Computed values

Within PET-MAD-S 1.6+D3(BJ) (machine-learned potential), Li2SrHfGe2 in P-62m, #189 is found to have a formation energy per atom of -0.6 eV atom⁻¹. Mg2AsCl in R3m, #160 was studied in PBE (remark: without LO-TO splitting), where its top zone-centre optical mode equals 317 cm-1. Within PBE, WTiO4 in P-42_1m, #113 (+1.5% biaxial strain in the (001) plane) (remark: doubtful: the average over energy may be far from the value at the Fermi level itself, and can even change the other way) is found to have a N(E) within ~0.4 eV of EF of 0.462 states/eV per atom. double perovskite Ba2ScTaO6 was studied in PBE, where its formation energy per atom equals -3.2 eV atom⁻¹. Within PBE, SnSi2 in P3m1, #156 (-2.4% biaxial strain in the (0001) plane) is found to have a lattice constant a of 4.001 Å, a length of lattice vector c of 20.89 Å, a density ρ of 4.012 g/cc, a ⟨dNN⟩ of 2.458 Å, a shortest Si–neighbor distance in the first coordination shell of 2.369 Å and a longest Si–neighbour distance in the first coordination sphere of 2.626 Å. Within rSCAN, KYS2 in R-3m is found to have a mh* (harmonic average over directions) of 0.596 m_0. Within GFN1-xTB (tight binding), Si5GeN8 in Pm, #6 (-2.4% biaxial strain in the (100) plane) (remark: doubtful) is found to have an electron effective mass m* of 0.90 m_0. alpha-MoB2 in P6/mmm was studied in PET-MAD-S 1.6 (machine-learned potential), where its Hill-averaged shear modulus GH equals 142.3 GPa, its VRH-averaged elastic modulus E equals 350.9 GPa, its single-crystal elastic constant C11 equals 463.4 GPa, its single-crystal elastic constant C12 equals 88.85 GPa, its single-crystal elastic constant C13 equals 153.2 GPa and its single-crystal elastic constant C33 equals 279.8 GPa. When MoB2 (phase not stated) is measured, the Young's modulus is 569 GPa. neodymium orthoferrite in Pnma, #62 was studied in PBE+U, where its lattice constant a equals 5.671 Å, its cell parameter along the b axis equals 7.840 Å and its length of lattice vector c equals 5.487 Å. When it is measured, a = 5.578, b = 7.764, c = 5.455 Å (295 K, powder XRD, on the paper's own axes). Ti8CN7 in Cmmm (+2% biaxial strain in the (001) plane) was studied in PBEsol, where its N(E) within ~0.4 eV of EF equals 0.407 states/eV per atom. VMo3S8 in Imm2, #44 was studied in GFN1-xTB (tight binding) (remark: doubtful: it relaxed to a cell whose proportions differ from the given one's by over 8%), where its N(E) within ~0.4 eV of EF equals 0.466 states/eV per atom. EuIr9P5 in P6_3/mmc, #194 was studied in PBE+U, where its formation energy per atom equals -0.4 eV atom⁻¹.